{"compound": "NiAg2Sn2", "space_group": "P-6m2, No. 187", "system": "lattice parameters set to NiCu2Sn2 values", "method": "hybrid DFT (HSE06)", "theoretical band gap [eV]": 0.00}
{"compound": "MoRu3RhAl3", "space_group": "Amm2, No. 38", "method": "BLYP", "volume [Å³/atom]": 14.5}
{"compound": "Sn5GeSiC", "space_group": "Pm, No. 6", "method": "optB86b-vdW", "remark": "doubtful: it includes the strain energy of another functional's geometry", "formation energy [eV/atom]": 0.38}
{"compound": "La3O4Br", "space_group": "P4/mmm, No. 123", "system": "lattice parameters set to Ac3O4Br values", "method": "DFT (r2SCAN)", "remark": "without LO-TO splitting", "highest zone-center phonon [cm-1]": 490}
{"compound": "lithium triniobate", "space_group": "C2/c, No. 15", "expt.": "LiNb3O8 (P21/c): band gap 3.71 eV (powder, diffuse reflectance)", "method": "TM", "theoretical smallest direct gap [eV]": 3.201}
{"compound": "Al3GaSiO8", "space_group": "Cm, No. 8", "method": "DFT (PBEsol)", "formation energy [eV/atom]": -2.76}
{"compound": "Rh2Cu3", "space_group": "R-3m, No. 166", "system": "biaxial ε∥ = +0.5%, (0001) plane", "method": "PET-MAD-S 1.6 (machine-learned potential)", "volume [Å³/atom]": 12.7}
{"compound": "HfSnS4", "space_group": "P3m1, No. 156", "system": "+4.5% strain applied along the [1-100] axis", "method": "SCAN0", "theoretical band gap [eV]": 2.76}
{"compound": "KSnAs", "space_group": "P3m1, No. 156", "method": "DFT (LDA)", "electron effective mass [m_e]": 0.09}
{"compound": "K4ZnSb2", "space_group": "R-3m, No. 166", "system": "biaxial ε∥ = -2%, (10-10) plane", "method": "vdW-DF-cx", "volume [Å³/atom]": 40.9}
{"compound": "KAlSiO4", "space_group": "I-4", "system": "+1.2% biaxial strain in the (110) plane", "expt.": "unstrained KAlSiO4 (kalsilite, P63): density 2.618 g/cm³ (298 K, X-ray diffraction)", "method": "DFT (r2SCAN)", "lattice constant c [Å]": 7.685, "density [g/cm³]": 2.405, "mean distance to the nearest neighbour [Å]": 1.806, "shortest distance from O to its first shell of neighbours [Å]": 1.620, "longest distance from O to its first shell of neighbours [Å]": 1.747, "strain normal to the (110) plane [%]": -0.887}
{"compound": "Y2ZrP3", "space_group": "I4/mmm, No. 139", "system": "biaxial ε∥ = -0.5%, (001) plane", "method": "PET-OMat-S (machine-learned potential)", "lowest optical phonon at the zone centre (negative if imaginary) [cm⁻¹]": 100.9}
{"compound": "ZnHgSe2", "space_group": "Cm", "method": "Stillinger-Weber (force field)", "transverse speed of sound in a polycrystal [km/s]": 1.795, "elastic Debye temperature [K]": 204.1}
{"compound": "WInO4", "space_group": "Cmmm, No. 65", "method": "DFT (PBEsol)", "elastic Debye temperature [K]": 451.1}
{"compound": "CaPdSiN", "space_group": "P4/nmm, No. 129", "method": "hybrid DFT (HSE06)", "remark": "doubtful: the k-mesh, or the interpolation on it, may be too coarse", "density of states within about 0.2 eV of the Fermi level [states/eV per atom]": 0.118}
{"compound": "Hf2PbSiO8", "space_group": "Cmm2, No. 35", "system": "lattice parameters set to Hf2SnSiO8 values", "method": "hybrid DFT (HSE06)", "theoretical band gap [eV]": 3.32}
{"compound": "In6NP2As3", "space_group": "P3m1, No. 156", "method": "DFT (PBEsol)", "lowest optical phonon at the zone centre (negative if imaginary) [cm⁻¹]": 27.65}
{"compound": "Zr2N2Se", "space_group": "P6_3/mmc, No. 194", "method": "DFT (PBEsol)", "lowest optical phonon at the zone centre (negative if imaginary) [cm⁻¹]": 74.31}
{"compound": "RbCd4P2As", "space_group": "R-3m, No. 166", "system": "biaxial ε∥ = +1%, (0001) plane", "method": "DFT (r2SCAN)", "theoretical smallest direct gap [eV]": 0.218}
{"compound": "RbGaTe2", "space_group": "I4/mcm, No. 140", "method": "rSCAN", "volume [Å³/atom]": 34.6}
{"compound": "Ca2BN2Cl", "space_group": "R-3m, No. 166", "method": "DFT (PBEsol)", "elastic constant C33 [GPa]": 103.3, "elastic constant C44 [GPa]": 15.98, "Poisson's ratio (Hill average)": 0.330, "longitudinal speed of sound in a polycrystal [km/s]": 6.054, "transverse speed of sound in a polycrystal [km/s]": 3.050, "elastic Debye temperature [K]": 394.7}
{"compound": "molybdenum monocarbide", "space_group": "Cmcm, No. 63", "method": "HISS", "remark": "without LO-TO splitting", "highest zone-center phonon [cm-1]": 574}
{"compound": "SrMgIn2Zn2", "space_group": "P-3m1, No. 164", "system": "lattice parameters set to SrMgAg2Zn2 values", "method": "DFT (r2SCAN)", "resistivity times mean free path, ρλ (along c) [10⁻¹⁶ Ω m²]": 19.38}
{"compound": "cubic cesium silver bismuth bromide", "system": "+1.5% biaxial (001) strain at constant perpendicular cell length", "expt.": "unstrained Cs2AgBiBr6 (double perovskite, Fm-3m): band gap 1.95 eV", "method": "hybrid DFT (HSE06)", "theoretical band gap [eV]": 2.24}
{"compound": "BaSr2CaTe4", "space_group": "Cmmm, No. 65", "method": "PET-OMat-S (machine-learned potential)", "formation energy [eV/atom]": -1.73}
{"compound": "Pb4ZnS3Se2", "space_group": "R3m, No. 160", "method": "DFT (PBEsol)", "volume [Å³/atom]": 24.6}
{"compound": "Zr2AgCu", "space_group": "P4/mmm", "method": "DFT (PBEsol)", "bulk modulus [GPa]": 119}
{"compound": "Cd4STe3", "space_group": "I-42m, No. 121", "method": "HSEsol+SOC", "volume [Å³/atom]": 31.3}
{"compound": "BaMgLi2V2O8", "space_group": "P-3, No. 147", "method": "PET-OMAD-S (machine-learned potential)", "lowest optical phonon at the zone centre (negative if imaginary) [cm⁻¹]": 91.74}
{"compound": "Hf3PbO8", "space_group": "P-43m", "method": "r2SCANh", "theoretical band gap [eV]": 3.68}
{"compound": "KLuO2", "space_group": "P63/mmc", "system": "+6.75% shear strain between [1-100] and [11-20]", "method": "MACE-MPA-0 (machine-learned potential)", "lowest optical phonon at the zone centre (negative if imaginary) [cm⁻¹]": 37.73}
{"compound": "KHg2InSe4", "space_group": "I222, No. 23", "system": "+4.5% shear deformation between [100] and [010]", "method": "hybrid DFT (HSE06)", "theoretical band gap [eV]": 2.22}